Computed values

[HSE06] monoclinic La4Zn3O9 (space group C2/c): calculated E_gap = 4.5 eV
[HSEsol] cubic Mg2Ge3O8 (space group P4332): enthalpy of formation = -2.2 eV atom⁻¹
[HSE06] monoclinic Lu31AlO32(O2)16 (space group Cm): calculated E_gap = 5.7 eV
[the study of a defect in HSE06 (with r2SCAN+rVV10's lattice and size correction)] monoclinic LaAg(IO3)4 (space group Cc), Cd_Ag: EA − E_VBM of the defect (HSE06) = 2.75 eV, deepest defect level from the nearest band edge (HSE06) = 1.50 eV, dopant donor level below the CBM (HSE06) = 1.50 eV
[r2SCAN+rVV10] rhombohedral ordered YTe0.2Se0.8 (space group R-3m): bulk elastic modulus = 82 GPa
[r2SCAN] tetragonal Rh34AsS30 (space group P4/mmm), spin-unpolarized: volumetric mass density = 7.56 g/cc, crystal binding energy relative to isolated atoms = 4.80 eV atom⁻¹, D(EF) = 0.452 per eV per atom
[r2SCAN] BaZnOTe (space group Cmcm): bulk elastic modulus = 46 GPa
[r2SCAN] (100)-oriented quadruple perovskite NaCu3Ru4O12 surface: γ_surf = 1.4 J/m^2
[r2SCAN] triclinic Bi7Zn16GaV8O48 (space group P1): volumetric mass density = 6.02 g/cc, energy relative to the most stable decomposition products = 22 meV per atom, crystal binding energy relative to isolated atoms = 4.63 eV atom⁻¹
[HSE06] WSb2O6 (space group Fmm2): calculated E_gap = 3.1 eV; vs observed: WSb2O6 (P-1): band gap 2.42 eV (nanostructure, UV-vis absorption edge of a suspension)
[r2SCAN+rVV10] orthorhombic Sr2GaSi (space group Amm2): magnetic moment per atom = 0.0 μB per atom
[r2SCAN] hexagonal LaPt6Ga4 (space group P-6m2): volumetric mass density = 14.32 g/cc, energy relative to the most stable decomposition products = -6 meV per atom, crystal binding energy relative to isolated atoms = 5.36 eV atom⁻¹, D(EF) = 0.46 per eV per atom
[r2SCAN] CsCl-type PdAl: enthalpy of formation = -0.9 eV atom⁻¹; vs observed: PdAl (phase not stated): formation enthalpy -180 kJ/mol
[r2SCAN, averaged at 300 K, over all directions] hexagonal CsSmO2 (space group P63/mmc): average hole effective mass = 2.60 mₑ
[r2SCAN+rVV10] TeSe6Cl2 (space group C2/c): mean atomic volume = 35 Å³ per atom
[r2SCAN] Mg7Ga4 (space group P-6m2): bulk elastic modulus = 52 GPa
[HSEsol] Ba15Zr4Ti12SnO48 (space group Cm): magnetic moment per atom = 0.0 μB per atom
[r2SCAN+rVV10] monoclinic BiCdO2Cl (space group P21/m): calculated E_gap = 3.5 eV
[r2SCAN] (001)-oriented orthorhombic Sc3MgIn surface (space group Cmcm): E_vac − EF = 3.6 eV
[r2SCAN] hexagonal Zr6NiAl2 (space group P-62m): bulk elastic modulus = 109 GPa
[r2SCAN] cubic BiMg2O4 (space group Fd-3m): enthalpy of formation = -2.1 eV atom⁻¹
[the study of a defect (r2SCAN, along one configuration coordinate)] tetragonal ordered In0.5Al0.5P (space group P-4m2), Cu_Al: full width at half maximum of the defect emission at 300 K = 0.21 eV, defect Huang-Rhys factor S = 5.1
[r2SCAN] (211)-oriented tetragonal Sc2Ni2In surface (space group P4/mbm), spin-unpolarized: γ_surf = 1.4 J/m^2
[r2SCAN] tetragonal BaPdSn3 (space group I4mm): mean atomic volume = 27 Å³ per atom